With LDA, we obtain for fcc palladium a GH of 55.15 GPa, an E_VRH of 153.1 GPa, a C11 of 268.6 GPa, a C12 of 207.5 GPa, a C44 of 81.88 GPa and an isotropic Poisson ratio (VRH) of 0.388. As measured, it has a shear modulus of 43 GPa (polycrystal, 298 K, coarse-grained, ultrasonic), a Young's modulus of 123 GPa (polycrystal, 293 K), a C11 of 227 GPa (cubic, single crystal, 298 K, adiabatic), a C12 of 176.1 GPa (0 K, low-temperature limit), a C44 of 72 GPa (cubic, single crystal, 298 K, adiabatic) and a Poisson's ratio of 0.39 (fcc).

With PET-OMAD-S (machine-learned potential), we obtain for Ga3AlP4 (space group P-4m2) a GH of 44.02 GPa, an E_VRH of 111.5 GPa, a C11 of 147.1 GPa, a C12 of 31.33 GPa, a C13 of 59.52 GPa and a C33 of 119.4 GPa.

Calculations on BaAgSF (space group P4/nmm) with PET-OMAD-S (machine-learned potential) yield a GH of 27.88 GPa, an E_VRH of 71.83 GPa, a C11 of 102.9 GPa, a C12 of 33.60 GPa, a C13 of 41.54 GPa and a C33 of 73.49 GPa.

With GGA-PBE, we obtain for diamond cubic silicon (pressurized to 6 GPa) a GH of 64.37 GPa, an E_VRH of 162.4 GPa, a C11 of 177.8 GPa, a C12 of 81.59 GPa and a C44 of 78.21 GPa. In experiments on Si (Fd-3m) at ambient pressure, the shear modulus is 64.1 GPa. In experiments on Si (diamond cubic, Fd-3m) at ambient pressure, the C11 is 165.7 GPa (single crystal, 300 K, picosecond acoustics phonon imaging). In experiments on Si (diamond, Fd-3m) at ambient pressure, the Young's modulus is 160 GPa, the C12 is 63.9 GPa (single crystal, pure) and the C44 is 79.6 GPa (single crystal, pure).

Calculations on YAlN2 (space group P3m1, #156) with PET-OMAD-S (machine-learned potential) yield a GH of 25.92 GPa, an E_VRH of 72.78 GPa, a C11 of 175.9 GPa, a C12 of 85.06 GPa, a C13 of 105.5 GPa and a C33 of 197.1 GPa.

With GGA-PBEsol, we obtain for zinc blende gallium(III) arsenide a GH of 43.06 GPa, an E_VRH of 107.0 GPa, a C11 of 109.4 GPa, a C12 of 49.24 GPa and a C44 of 54.78 GPa. In the lab, GaAs (F-43m) shows a shear modulus of 48.7 GPa, a Young's modulus of 118 GPa, a C11 of 122.1 GPa (zincblende), a C12 of 53.2 GPa and a C44 of 59.4 GPa (zinc blende).

Calculations on CsCl-type ruthenium monosilicide with PET-OMAD-S (machine-learned potential) yield a GH of 113.6 GPa, an E_VRH of 295.9 GPa, a C11 of 455.3 GPa, a C12 of 146.8 GPa, a C44 of 92.36 GPa and an isotropic Poisson ratio (VRH) of 0.302.

With PET-OMAD-S (machine-learned potential), we obtain for BaClI (space group P4/nmm, #129) a GH of 11.81 GPa, an E_VRH of 30.85 GPa, a C11 of 39.58 GPa, a C12 of 18.48 GPa, a C13 of 18.92 GPa and a C33 of 48.04 GPa.

With PET-OMat-S (machine-learned potential), we obtain for HfNbN (space group P4/nmm, #129) a GH of 99.75 GPa, an E_VRH of 258.3 GPa, a C11 of 327.0 GPa, a C12 of 137.9 GPa, a C13 of 148.8 GPa and a C33 of 365.9 GPa.

With GGA-PBEsol, we obtain for B1 thallous chloride a GH of 7.62 GPa, an E_VRH of 20.64 GPa, a C11 of 52.04 GPa, a C12 of 9.56 GPa and a C44 of 3.19 GPa. As measured, TlCl (Pm-3m) has a shear modulus of 9.2 GPa and a Young's modulus of 25 GPa.

Calculations on zinc blende beryllium telluride with PET-OMAD-S (machine-learned potential) yield a GH of 38.46 GPa, an E_VRH of 94.58 GPa, a C11 of 94.38 GPa, a C12 of 40.22 GPa, a C44 of 48.66 GPa and an ω_max(Γ) of the simulation cell of 542.7 cm⁻¹. Experiment gives BeTe (F-43m) a C11 of 89 GPa (film, Raman frequencies of folded acoustic phonons).

Calculations on WRuN (space group P4/nmm, #129) with PET-OMat-S (machine-learned potential) yield a GH of 139.2 GPa, an E_VRH of 365.5 GPa, a C11 of 628.8 GPa, a C12 of 216.1 GPa, a C13 of 197.8 GPa and a C33 of 473.8 GPa.

With PET-MAD-S 1.6 (machine-learned potential), we obtain for B2 ruthenium aluminide a GH of 107.9 GPa, an E_VRH of 274.4 GPa, a C11 of 316.9 GPa, a C12 of 141.8 GPa, a C44 of 124.0 GPa and an isotropic Poisson ratio (VRH) of 0.272. In the lab, it shows a shear modulus of 106 GPa (polycrystal, experimental column of Table 8), a Young's modulus of 267 GPa and a Poisson's ratio of 0.28 (polycrystal, experimental column of Table 8).

With PET-OMat-S (machine-learned potential), we obtain for MgCu2 (space group P6/mmm) (on the lattice of LaCu2) a GH of 8.07 GPa, an E_VRH of 21.18 GPa, a C11 of 50.94 GPa, a C12 of 34.77 GPa, a C13 of 11.51 GPa and a C33 of 12.11 GPa. Experimentally, unstrained MgCu2 (Fd-3m) has a shear modulus of 36 GPa (Voigt average from measured stiffnesses).

With GGA-PBEsol, we obtain for ZnO (space group F-43m) (+3% biaxial strain in the (111) plane) a GH of 42.51 GPa, an E_VRH of 114.4 GPa, an elastic strain energy of 14.42 meV atom⁻¹, an average in-plane stress (tensile positive) of 7.152 GPa and an isotropic Poisson ratio (VRH) of 0.345. In the lab, unstrained ZnO (P63mc) shows a Young's modulus of 119 GPa (ceramic, 298 K, 0.5% porosity). In the lab, unstrained ZnO (wurtzite, P63mc) shows a shear modulus of 45 GPa and a Poisson's ratio of 0.353 (single crystal, average computed from measured stiffnesses).

Calculations on AlSb (space group F-43m) with GGA-PBEsol yield a GH of 29.19 GPa, an E_VRH of 74.20 GPa, a C11 of 80.97 GPa, a C12 of 40.58 GPa and a C44 of 37.36 GPa. In experiments on it, the shear modulus is 33 GPa (polycrystal, 298 K), the Young's modulus is 79.4 GPa (zincblende, isotropic polycrystal average), the C11 is 87.7 GPa (single crystal, 300 K), the C12 is 44.25 GPa (zincblende, 300 K) and the C44 is 41.55 GPa (sphalerite, 300 K, ultrasonic wave propagation).

With GGA-PBEsol, we obtain for 2H-CuGaO2 (space group P63/mmc) a GH of 62.27 GPa, an E_VRH of 166.5 GPa, a C11 of 246.9 GPa, a C12 of 89.38 GPa and a C13 of 110.8 GPa.

With GGA-PBEsol, we obtain for zinc blende hafnium monocarbide (space group F-43m, #216) a GH of 22.93 GPa, an E_VRH of 65.73 GPa, a C11 of 170.1 GPa, a C12 of 160.6 GPa and a C44 of 55.65 GPa. Measurements on HfC (B1 NaCl, Fm-3m) find a shear modulus of 195 GPa (298 K). Measurements on HfC (Fm-3m) find a Young's modulus of 460 GPa.

With GGA-PBEsol, we obtain for InGaBP3 (space group Imm2) a GH of 52.48 GPa, an E_VRH of 132.9 GPa, an isotropic Poisson ratio (VRH) of 0.266, a hardness (Vickers, empirical estimate) of 7.925 GPa and a polycrystalline P-wave velocity of 6.174 km/s.

Calculations on TiWCuNi (space group F-43m) with EAM (force field) (remark: doubtful: the cell is unstable against strain in DFT) yield a GH of 67.32 GPa, an E_VRH of 179.4 GPa, a C11 of 222.0 GPa, a C12 of 156.2 GPa, a C44 of 108.3 GPa and an isotropic Poisson ratio (VRH) of 0.332.

With PET-OMAD-S (machine-learned potential), we obtain for WC-type niobium mononitride a GH of 186.9 GPa, an E_VRH of 463.3 GPa, a C11 of 514.5 GPa, a C12 of 173.2 GPa, a C13 of 156.4 GPa and a C33 of 679.1 GPa. In experiments on NbN (hexagonal epsilon-NbN, P63/mmc), the shear modulus is 200.5 GPa (ceramic, 300 K, ultrasonic interferometry). In experiments on NbN (hexagonal), the Young's modulus is 480 GPa.

Calculations on θ-Al2Cu (space group I4/mcm, #140) with PET-OMAD-S (machine-learned potential) yield a GH of 35.32 GPa, an E_VRH of 94.92 GPa, a C11 of 150.8 GPa, a C12 of 76.48 GPa, a C13 of 75.60 GPa and a C33 of 154.9 GPa. Experiment gives it a shear modulus of 41.4 GPa (4.2 K, ultrasonic pulse-echo) and a Young's modulus of 105 GPa (body-centred tetragonal).

With PET-OMAD-S (machine-learned potential), we obtain for CuRu3Al2 (space group P-3m1, #164) a GH of 89.35 GPa, an E_VRH of 234.7 GPa, a C11 of 364.0 GPa, a C12 of 150.8 GPa, a C13 of 115.0 GPa and a C33 of 399.0 GPa.

Calculations on CdCl2 (space group Pnnm) with GGA-PBE yield a GH of 11.76 GPa, an E_VRH of 30.56 GPa, an isotropic Poisson ratio (VRH) of 0.299, a polycrystalline P-wave velocity of 3.249 km/s and a polycrystalline shear wave velocity of 1.739 km/s.

Calculations on In4As3Sb (space group P3m1, #156) with PET-OMAD-S (machine-learned potential) yield a GH of 21.70 GPa, an E_VRH of 56.78 GPa, a C11 of 78.86 GPa, a C12 of 37.72 GPa, a C13 of 29.57 GPa and a C33 of 92.87 GPa.

With PET-OMAD-S (machine-learned potential), we obtain for cubic lithium iodide a GH of 14.98 GPa, an E_VRH of 36.54 GPa, a C11 of 42.14 GPa, a C12 of 11.52 GPa, a C44 of 14.76 GPa and an isotropic Poisson ratio (VRH) of 0.220. Experiment gives it a shear modulus of 10.89 GPa (NaCl structure, polycrystal, 298 K, Voigt-Reuss-Hill average of single-crystal constants, from single-crystal elastic constants), a Young's modulus of 27.45 GPa (NaCl structure, polycrystal, 298 K, Voigt-Reuss-Hill average of single-crystal constants, from single-crystal elastic constants), a C11 of 28.5 GPa (300 K), a C12 of 14 GPa (NaCl type, 298 K, adiabatic), a C44 of 13.5 GPa (300 K) and a Poisson's ratio of 0.261 (rock salt, single crystal, 295 K, Hill average of single-crystal constants, ultrasonic pulse).

Calculations on InBN2 (space group P-4m2, #115) ((110) plane strained biaxially by +0.5%) with GGA-PBEsol yield a GH of 114.2 GPa, an E_VRH of 291.1 GPa, an elastic strain energy of 0.478 meV atom⁻¹, an average in-plane stress (tensile positive) of 1.783 GPa and an isotropic Poisson ratio (VRH) of 0.275.

Calculations on TiMoSiC (space group P63mc) with MACE-MPA-0 (machine-learned potential) yield a GH of 95.61 GPa, an E_VRH of 240.6 GPa, a C11 of 331.4 GPa, a C12 of 116.0 GPa, a C13 of 114.5 GPa and a C33 of 193.1 GPa.

With PET-OMAD-S (machine-learned potential), we obtain for ZrCu2Zn (space group Fm-3m, #225) a GH of 33.92 GPa, an E_VRH of 93.46 GPa, a C11 of 154.1 GPa, a C12 of 114.0 GPa, a C44 of 48.18 GPa and an isotropic Poisson ratio (VRH) of 0.378.

Calculations on MoHfC2 (space group P-3m1, #164) with PET-OMAD-S (machine-learned potential) yield a GH of 151.5 GPa, an E_VRH of 381.6 GPa, a C11 of 436.0 GPa, a C12 of 114.9 GPa, a C13 of 193.4 GPa and a C33 of 547.9 GPa.

Calculations on cubic perovskite sodium zinc fluoride with GGA-PBE yield a GH of 29.50 GPa, an E_VRH of 78.10 GPa, a C11 of 129.5 GPa, a C12 of 46.12 GPa and a C44 of 23.33 GPa.

With GGA-PBEsol, we obtain for wurtzite aluminum nitride ((0001) plane strained biaxially by +0.5%) a GH of 118.6 GPa, an E_VRH of 296.1 GPa, a C11 of 371.2 GPa, a C12 of 130.2 GPa and a C13 of 105.4 GPa. In experiments on unstrained AlN (P63mc), the shear modulus is 131 GPa and the Young's modulus is 330 GPa (commercial ceramic). In experiments on unstrained AlN (wurtzite, P63mc), the C11 is 410 GPa (300 K), the C12 is 140 GPa (300 K) and the C13 is 101 GPa.